Calculated properties

With r²SCAN, we obtain for the (10-17) surface of Li2SrAl2Ge2 (R-3m) a work function of 3.94 eV.
Calculations on SiTeS (P21/c) with AMSET without the carriers' screening of phonons (r²SCAN's bands fitted to HSE06's, with spin-orbit coupling) yield a Seebeck coefficient with 10¹⁹ holes per cm³ at 900 K by AMSET of 611 μV/K, a rate at which polar phonons scatter holes in the pure crystal at 900 K of 262.9 per ps and a share of polar phonons in the pure crystal's scattering of holes at 900 K of 64 %.
Calculations on AgAlO2 (P63/mmc) with HSE yield a volume of 11.0 Å³/atom. Experiment gives it a volume of 11.09 Å³/atom (diffraction).
With r²SCAN, we obtain for the (20-21) surface of CrRu3 (P63/mmc) a surface energy of 2.79 J/m2.
Calculations on lithium tellurate (Li2TeO4) (P4122) with r²SCANh yield a calculated band gap of 4.32 eV.
Calculations on Tl2SeBr2Cl4 (I4/m) with HSEsol yield a calculated band gap of 2.81 eV.
With r²SCAN, we obtain for DyMn2Si2 (I4/mmm) a bulk modulus of 131 GPa.
With r²SCAN, we obtain for Sc4P3S (Cmmm) a density of 3.42 g/cm³, an energy above competing phases of 2 meV/atom, a cohesive energy of 5.50 eV/atom and a states at Fermi level of 0.21 per eV per atom.
With r²SCAN, we obtain for Dy5Hg2Bi (I4/mcm) (remark: 4f levels left out) a calculated band gap of 0.00 eV.
Calculations on NbFeGe (P-62m) with r²SCAN+rVV10, for the best-conducting or the mean polarisation (remark: above a zero of ε1 at 0.29 eV that is too damped to count) yield an energy of the lowest plasmon for the best-conducting or the mean polarisation of 20.52 eV.
With r²SCAN, we obtain for LiMnHfSe4 (Imma) a density of 5.68 g/cm³, an energy above competing phases of 33 meV/atom and a cohesive energy of 4.27 eV/atom.
Calculations on Fe3Co2 (R-3m) with r²SCAN yield a shear modulus of 106 GPa and a Young's modulus of 270 GPa.
With isotropic Eliashberg theory in r²SCAN, we obtain for Sc5AsS4 (Immm) a superconducting temperature by isotropic Eliashberg theory in r2SCAN, with any correction for spin-orbit coupling of 3.8 K.
With r²SCAN with the gap of HSE06, with independent particles, we obtain for TiVO3 (R3c) a film's extinction coefficient k at 365 nm of 0.09 and a film's refractive index n at 365 nm of 1.31.
With r²SCAN, we obtain for spinel magnesium thioaluminate a depth of absorption at 30.4 nm by TDDFT of 359.1 nm, a depth of absorption at 58.4 nm by TDDFT of 19.2 nm, a reflectance at 30.4 nm by TDDFT of 0.23 % and a reflectance at 58.4 nm by TDDFT of 10.5 %.
With r²SCAN+rVV10, we obtain for Gd2AuBi4 (P-4m2) a magnetic moment of 0.00 μB/atom.
Calculations on Ba2TaNb4O9 (P4/mmm) with G0W0 from r²SCAN yield a narrowing of the bands at the Fermi level by G0W0 from r2SCAN of -2 %, an occupied bandwidth by G0W0 from r2SCAN of 9.13 eV and a quasiparticle weight Z at the Fermi level by G0W0 from r2SCAN of 0.655.
With r²SCAN, we obtain for La3InO6 (Cmc21) a lattice thermal conductivity in its best direction at 300 K by the Boltzmann equation in r2SCAN of 3.88 W/(m K).
Calculations on alpha-tetraphosphorus pentasulfide with r²SCAN+rVV10 yield a density of 2.20 g/cm³, an energy above competing phases of 8 meV/atom and a cohesive energy of 3.48 eV/atom. Experiment gives it a density of 2.15 g/cm³ (single crystal, from X-ray data, X-ray Weissenberg).
Calculations on lithium aluminum diselenide (LiAlSe2) (Pna21) with r²SCAN yield a lattice thermal conductivity in its best direction at 300 K by the Boltzmann equation in r2SCAN of 9.78 W/(m K).
Calculations on TaMo2B2 (P4/mbm) with r²SCAN yield a shear modulus of 186 GPa and a Young's modulus of 461 GPa.
With r²SCAN, we obtain for MgV2O5 (Cmcm) a formation energy of -2.73 eV/atom.
With r²SCAN, we obtain for La3BiO6 (P21/c) a magnetic moment of 0.00 μB/atom.
With r²SCAN, we obtain for scandium(III) tellurite (Sc2(TeO3)3) (P21/c) a calculated band gap of 3.79 eV.